First-principles data

## tetragonal CoGe$_2$ [I4/mmm]
GGA-PBE results
average DOS within approximately ±0.2 eV of the Fermi level: 0.571 states/eV per atom
avg. Fermi velocity v$_F$: 4.970 10⁵ m/s

## rhombohedral Ta$_2$NbW$_2$C$_5$ [R$\bar{3}$m], at 2.5 GPa
RPBE results
average DOS within approximately ±0.2 eV of the Fermi level: 0.320 states/eV per atom

## orthorhombic AuAg [Pmmn]
PW91+SOC results
average DOS within approximately ±0.2 eV of the Fermi level: 0.297 states/eV per atom
avg. Fermi velocity v$_F$: 10.83 10⁵ m/s

## trigonal RuNbN$_2$ [P3m1], at 3 GPa
SCAN results
average DOS within approximately ±0.2 eV of the Fermi level: 0.377 states/eV per atom
avg. Fermi velocity v$_F$: 5.618 10⁵ m/s

## Mo$_2$GaC MAX phase [P6$_3$/mmc], -2.4% (0001) biaxial strain
LDA (VWN) results
average DOS within approximately ±0.2 eV of the Fermi level: 0.562 states/eV per atom

## L10 NiPt [P4/mmm]
GGA-PBE results
average DOS within approximately ±0.2 eV of the Fermi level: 1.488 states/eV per atom
avg. Fermi velocity v$_F$: 3.287 10⁵ m/s
spin polarization near E$_F$: -48.10 %
largest single-site spin moment (m$_{max}$): 0.715 μB
lab value: Ni0.5Pt0.5 (alloy, Fm-3m): ordered moment = 0.28 μB (for Ni, magnetic diffuse neutron scattering)

## monoclinic PtNi$_3$Ge$_2$Si$_2$ [Pm]
GGA-PBE results
average DOS within approximately ±0.2 eV of the Fermi level: 0.341 states/eV per atom

## tetragonal CrFeCuIn [P4mm]
GGA-PBE results
remark: not the ground state
average DOS within approximately ±0.2 eV of the Fermi level: 0.878 states/eV per atom
avg. Fermi velocity v$_F$: 1.999 10⁵ m/s
spin polarization near E$_F$: -30.11 %
largest single-site spin moment (m$_{max}$): 2.608 μB

## cubic Nb$_3$Ge [Pm$\bar{3}$m]
LDA results
average DOS within approximately ±0.2 eV of the Fermi level: 0.867 states/eV per atom

## ZrTe2 [P-3m1]
PBE+D3(BJ) results
average DOS within approximately ±0.2 eV of the Fermi level: 0.336 states/eV per atom
avg. Fermi velocity v$_F$: 5.392 10⁵ m/s

## trigonal CoAgCu$_2$Al$_6$ [P3m1]
GGA-PBEsol results
average DOS within approximately ±0.2 eV of the Fermi level: 0.204 states/eV per atom

## TaVS5 [Pm]
r²SCAN results
average DOS within approximately ±0.2 eV of the Fermi level: 0.385 states/eV per atom

## rhombohedral ordered EuSe$_{0.5}$Te$_{0.5}$ [R$\bar{3}$m], +0.8% (0001) biaxial strain
GGA-PBE results
remark: doubtful
average DOS within approximately ±0.2 eV of the Fermi level: 0.622 states/eV per atom
spin polarization near E$_F$: 86.44 %

## monoclinic HfMo$_3$N$_4$ [C2/m], [100] axis strained uniaxially by +3.6%
GGA-PBE results
average DOS within approximately ±0.2 eV of the Fermi level: 0.424 states/eV per atom
strain energy: 23.13 meV per atom
σ (uniaxial, tension positive): 19.04 GPa

## monoclinic In$_2$PtBi$_2$ [C2/c], +3.6% (001) biaxial strain
GGA-PBE results
remark: doubtful
average DOS within approximately ±0.2 eV of the Fermi level: 0.551 states/eV per atom

## orthorhombic NbCoCu [Imma], [001] axis strained uniaxially by -1.2%
GGA-PBEsol results
average DOS within approximately ±0.2 eV of the Fermi level: 1.284 states/eV per atom
spin polarization near E$_F$: 4.97 %
largest single-site spin moment (m$_{max}$): 0.216 μB
strain energy: 1.055 meV per atom
σ (uniaxial, tension positive): -2.213 GPa

## orthorhombic ordered ZrSi$_{0.5}$Ge$_{0.5}$ [Pmn2$_1$], (001) plane strained biaxially by -3%, remaining dimensions unchanged
r²SCAN results
average DOS within approximately ±0.2 eV of the Fermi level: 0.233 states/eV per atom

## monoclinic Pb$_2$BiPS$_6$ [C2/m]
GGA-PBE results
remark: doubtful
average DOS within approximately ±0.2 eV of the Fermi level: 0.233 states/eV per atom

## BiSe [Fm-3m]
rVV10 results
average DOS within approximately ±0.2 eV of the Fermi level: 0.727 states/eV per atom
avg. Fermi velocity v$_F$: 9.872 10⁵ m/s

## hexagonal WCr$_3$N$_4$ [P$\bar{6}$m2], (11$\bar{2}$0) plane strained biaxially by -2.4%, remaining dimensions unchanged
GGA-PBEsol results
remark: doubtful
average DOS within approximately ±0.2 eV of the Fermi level: 0.622 states/eV per atom

## monoclinic ordered Ta$_{0.5}$Nb$_{0.5}$Mo [P2/m]
LDA (VWN) results
average DOS within approximately ±0.2 eV of the Fermi level: 0.636 states/eV per atom
avg. Fermi velocity v$_F$: 6.274 10⁵ m/s

## trigonal Fe$_2$PdMn [P3m1]
GGA-PBEsol results
remark: not the ground state; doubtful
average DOS within approximately ±0.2 eV of the Fermi level: 1.250 states/eV per atom
avg. Fermi velocity v$_F$: 2.698 10⁵ m/s
spin polarization near E$_F$: -5.87 %
largest single-site spin moment (m$_{max}$): 2.020 μB

## rhombohedral TiTa$_3$ [R$\bar{3}$m], lattice parameters set to TiMo$_3$ values
revTPSS results
average DOS within approximately ±0.2 eV of the Fermi level: 1.359 states/eV per atom
avg. Fermi velocity v$_F$: 4.563 10⁵ m/s

## tetragonal PtNi$_3$AuZn$_3$ [P$\bar{4}$m2], +1.6% (100) biaxial strain
GGA-PBEsol results
remark: doubtful: the average over energy may be far from the value at the Fermi level itself, and can even change the other way
average DOS within approximately ±0.2 eV of the Fermi level: 0.679 states/eV per atom